First-principles data

Crystal	Symmetry	Method	Result	expt.
LaCuZnP₂	No. 156	HSE06	calculated minimum direct energy gap 1.34 eV	-
Sr₂YBiO₆	No. 225	HSE06	calculated minimum direct energy gap 4.06 eV	-
half-Heusler ScPtSb	F-43m	HSE06+D3	calculated minimum direct energy gap 1.79 eV; ρ_calc 9.90 g/cm^3; energy relative to competing phases -273 meV/atom	-
monoclinic NaSbS₂	No. 15	HSE06	calculated minimum direct energy gap 1.45 eV	NaSbS2 (alloy, Fm-3m): smallest direct gap 2.0 eV (film, optical absorption)